Simulation summary

PBEsol run on Ca2RhNiZn (space group Imm2), at 6 GPa finished: electronic density of states near the Fermi level (within about 0.2 eV) = 0.419 states/eV per atom
BEEF-vdW run on SnAgCu (space group P4/nmm, No. 129), using the CuInSn cell parameters finished: electronic density of states near the Fermi level (within about 0.2 eV) = 0.450 states/eV per atom
HISS run on Ga2NSb (space group Pmc2_1, No. 26), under uniaxial strain of -1.2% in the [100] direction finished: electronic density of states near the Fermi level (within about 0.2 eV) = 0.107 states/eV per atom, E_strained − E_unstrained = 1.113 meV per atom, uniaxial stress σ (positive in tension) = -1.529 GPa
LDA run on LiMoOsGa (space group F-43m) finished: electronic density of states near the Fermi level (within about 0.2 eV) = 0.136 states/eV per atom
PBEsol run on aluminum antimonide (AlSb) (space group P6_3/mmc, No. 194) finished: electronic density of states near the Fermi level (within about 0.2 eV) = 0.377 states/eV per atom, avg. Fermi velocity vF = 7.823 10⁵ m/s
r2SCAN+rVV10 run on MgScNi (space group I4mm) finished: electronic density of states near the Fermi level (within about 0.2 eV) = 0.575 states/eV per atom, avg. Fermi velocity vF = 4.758 10⁵ m/s, orientationally averaged unscreened plasma frequency = 4.723 eV, free-carrier plasma energy in the ab plane = 4.556 eV, c-axis unscreened plasma energy = 5.039 eV, product of resistivity and electron mean free path, averaged over directions = 12.53 10⁻¹⁶ Ω m²
r²SCAN run on SnTiBa2S6 (space group Fm-3m, No. 225) finished: electronic density of states near the Fermi level (within about 0.2 eV) = 0.184 states/eV per atom
LDA run on InPd5Ge (space group P4/mmm, No. 123) finished: electronic density of states near the Fermi level (within about 0.2 eV) = 0.330 states/eV per atom
r²SCAN run on WPt3Zn2 (space group P4/mmm) finished: electronic density of states near the Fermi level (within about 0.2 eV) = 0.390 states/eV per atom
r2SCAN+rVV10 run on nickel disilicide (NiSi2) (space group Fm-3m, No. 225), biaxial ε∥ = +3.6%, (111) plane finished: electronic density of states near the Fermi level (within about 0.2 eV) = 0.300 states/eV per atom, avg. Fermi velocity vF = 6.542 10⁵ m/s, orientationally averaged unscreened plasma frequency = 5.575 eV, free-carrier plasma energy in the ab plane = 5.754 eV, c-axis unscreened plasma energy = 5.199 eV, product of resistivity and electron mean free path, averaged over directions = 12.82 10⁻¹⁶ Ω m²; vs experiment: unstrained NiSi2 (Fm-3m): plasma energy = 4.6 eV (Drude fit to optical constants)
SCAN run on AlZr2Sc (space group I-4m2, No. 119) finished: electronic density of states near the Fermi level (within about 0.2 eV) = 0.734 states/eV per atom, avg. Fermi velocity vF = 2.483 10⁵ m/s
r²SCAN run on Al5Rh4Ru (space group P4/mmm, No. 123), using the RuCo4Al5 cell parameters finished: electronic density of states near the Fermi level (within about 0.2 eV) = 0.194 states/eV per atom
PBEsol run on In2CaSiGe (space group C2/m, No. 12) finished: electronic density of states near the Fermi level (within about 0.2 eV) = 0.150 states/eV per atom
PBEsol run on MoSi (space group Cmcm, No. 63) finished: electronic density of states near the Fermi level (within about 0.2 eV) = 0.497 states/eV per atom, avg. Fermi velocity vF = 3.413 10⁵ m/s, orientationally averaged unscreened plasma frequency = 3.537 eV, product of resistivity and electron mean free path, averaged over directions = 16.37 10⁻¹⁶ Ω m²
PBEsol run on V2HfSiC4 (space group P3m1, No. 156), using the HfCr2SiC4 cell parameters finished: electronic density of states near the Fermi level (within about 0.2 eV) = 0.609 states/eV per atom
rev-vdW-DF2 run on Rh4Cr (space group I4/m, No. 87), under uniaxial strain of -0.5% in the [100] direction finished: electronic density of states near the Fermi level (within about 0.2 eV) = 1.131 states/eV per atom, spin polarization near the Fermi level = 17.31 %, maximum spin magnetic moment on a single atom = 1.890 μB
SOGGA run on Ce2O2Se (space group P-3m1) finished: electronic density of states near the Fermi level (within about 0.2 eV) = 2.174 states/eV per atom, spin polarization near the Fermi level = 83.72 %, maximum spin magnetic moment on a single atom = 0.842 μB
HISS run on Zn3Al (space group Pm-3m, No. 221), using the AlPd3 cell parameters finished: electronic density of states near the Fermi level (within about 0.2 eV) = 0.225 states/eV per atom, avg. Fermi velocity vF = 16.03 10⁵ m/s
HSE06 run on Ca3Sr2K (space group P4/mmm, No. 123) finished: electronic density of states near the Fermi level (within about 0.2 eV) = 0.939 states/eV per atom
PBEsol run on Zn4S2SeTe (space group P4mm, No. 99) finished: electronic density of states near the Fermi level (within about 0.2 eV) = 0.122 states/eV per atom
rSCAN run on Pd2ZrSr (space group P4/mmm, No. 123), (001) biaxial strain, ε∥ = -1.5%, ε⊥ = 0 finished: electronic density of states near the Fermi level (within about 0.2 eV) = 0.625 states/eV per atom
TM run on Zr6CdGa (space group Pm-3) finished: electronic density of states near the Fermi level (within about 0.2 eV) = 0.625 states/eV per atom
r²SCAN run on tricopper silicide (Cu3Si) (space group I4/mmm, No. 139) finished: electronic density of states near the Fermi level (within about 0.2 eV) = 0.224 states/eV per atom, avg. Fermi velocity vF = 9.389 10⁵ m/s, orientationally averaged unscreened plasma frequency = 7.237 eV, free-carrier plasma energy in the ab plane = 7.518 eV, c-axis unscreened plasma energy = 6.641 eV, product of resistivity and electron mean free path, averaged over directions = 9.221 10⁻¹⁶ Ω m²
vdW-DF2 run on Cu2GaGe3 (space group P-4m2) finished: electronic density of states near the Fermi level (within about 0.2 eV) = 0.282 states/eV per atom